{"formula": "CsKTi2O12I2", "sg": "C2", "case": "+0.8% biaxial strain in the (001) plane", "xc": "HSE06", "lattice constant a [Å]": 14.00, "b-axis lattice constant [Å]": 9.020, "unit-cell parameter c [Å]": 5.138, "density [g cm⁻³]": 3.940, "average nearest-neighbour interatomic distance [Å]": 1.999, "d_min(K–first shell) [Å]": 2.935}
{"formula": "orthorhombic ordered SnS0.75Te0.25", "sg": "#65", "case": "at p = 2 GPa", "xc": "r²SCAN", "lattice constant a [Å]": 8.295, "b-axis lattice constant [Å]": 11.77, "unit-cell parameter c [Å]": 4.177, "density [g cm⁻³]": 5.689, "average nearest-neighbour interatomic distance [Å]": 2.892, "d_min(Te–first shell) [Å]": 3.041}
{"formula": "triclinic Os2Sb2TeS", "sg": "#2", "case": "-1.2% [010] uniaxial strain", "xc": "r²SCAN", "lattice constant a [Å]": 6.401, "b-axis lattice constant [Å]": 6.399, "unit-cell parameter c [Å]": 6.513, "density [g cm⁻³]": 10.56, "average nearest-neighbour interatomic distance [Å]": 2.508, "d_min(Os–first shell) [Å]": 2.370}
{"formula": "monoclinic PdPt4", "sg": "#12", "xc": "r²SCAN", "lattice constant a [Å]": 9.246, "b-axis lattice constant [Å]": 2.780, "unit-cell parameter c [Å]": 6.817, "density [g cm⁻³]": 19.32, "average nearest-neighbour interatomic distance [Å]": 2.761, "angle β between the conventional lattice vectors a and c [degrees]": 119.6}
{"formula": "rhombohedral PbCd4SSe4", "sg": "#160", "xc": "r²SCAN", "lattice constant a [Å]": 4.052, "unit-cell parameter c [Å]": 49.86, "density [g cm⁻³]": 7.060, "average nearest-neighbour interatomic distance [Å]": 2.844}
{"formula": "hexagonal boron phosphide", "sg": "#194", "case": "(0001) in-plane biaxial strain of -1.5%", "xc": "r2SCAN+rVV10", "lattice constant a [Å]": 3.151, "unit-cell parameter c [Å]": 7.899, "density [g cm⁻³]": 2.043, "average nearest-neighbour interatomic distance [Å]": 1.819, "d_min(P–first shell) [Å]": 1.819, "longest P–neighbour distance in the first coordination sphere [Å]": 1.819, "experiment": "unstrained BP (cubic, F-43m): density 2.9 g/cm³ (298 K)"}
{"formula": "tetragonal Cu5Zn2Al", "sg": "#139", "xc": "r²SCAN", "lattice constant a [Å]": 3.735, "unit-cell parameter c [Å]": 14.05, "density [g cm⁻³]": 8.054, "average nearest-neighbour interatomic distance [Å]": 2.555}
{"formula": "hexagonal titanium monosulfide", "sg": "#187", "case": "at p = 16 GPa", "xc": "r²SCAN", "lattice constant a [Å]": 3.155, "unit-cell parameter c [Å]": 3.152, "density [g cm⁻³]": 4.886, "average nearest-neighbour interatomic distance [Å]": 2.408, "d_min(S–first shell) [Å]": 2.408, "longest S–neighbour distance in the first coordination sphere [Å]": 2.408, "experiment": "TiS (P-6m2) at ambient pressure: a = 3.287, c = 3.21 Å (powder); TiS (P63/mmc) at ambient pressure: density 4.46 g/cm³"}
{"formula": "M-type lutetium tantalate", "sg": "#15", "case": "(001) in-plane biaxial strain of +0.5%", "xc": "HSE06", "lattice constant a [Å]": 6.957, "b-axis lattice constant [Å]": 10.93, "unit-cell parameter c [Å]": 5.029, "density [g cm⁻³]": 9.666, "average nearest-neighbour interatomic distance [Å]": 1.956, "d_min(O–first shell) [Å]": 1.863, "experiment": "unstrained LuTaO4 (phase not stated): density 9.75 g/cm³"}
{"formula": "monoclinic Ag2GeS3", "sg": "#9", "case": "(001) in-plane biaxial strain of -3%", "xc": "GGA-PBEsol", "lattice constant a [Å]": 6.500, "b-axis lattice constant [Å]": 11.74, "unit-cell parameter c [Å]": 6.840, "density [g cm⁻³]": 5.086, "average nearest-neighbour interatomic distance [Å]": 2.287, "d_min(Ag–first shell) [Å]": 2.419, "experiment": "unstrained Ag2GeS3 (orthorhombic, Cmc21): density 4.828 g/cm³ (calculated from lattice parameters, X-ray)"}
{"formula": "orthorhombic Pd2As", "sg": "#36", "case": "(001) in-plane biaxial strain of -3.6%", "xc": "r²SCAN", "lattice constant a [Å]": 3.281, "b-axis lattice constant [Å]": 16.27, "unit-cell parameter c [Å]": 6.871, "density [g cm⁻³]": 10.42, "average nearest-neighbour interatomic distance [Å]": 2.545, "d_min(As–first shell) [Å]": 2.535, "experiment": "Pd2As (Cmc21): a = 3.245, b = 16.844, c = 6.576 Å (diffraction, on the paper's own axes); unstrained Pd2As (palladoarsenide, monoclinic, P2/m): density 10.13 g/cm³"}
{"formula": "monoclinic TaNb2Mo8", "sg": "#12", "case": "(001) in-plane biaxial strain of +2%", "xc": "r²SCAN", "lattice constant a [Å]": 13.42, "b-axis lattice constant [Å]": 4.591, "unit-cell parameter c [Å]": 6.888, "density [g cm⁻³]": 10.36, "average nearest-neighbour interatomic distance [Å]": 2.690, "d_min(Nb–first shell) [Å]": 2.724}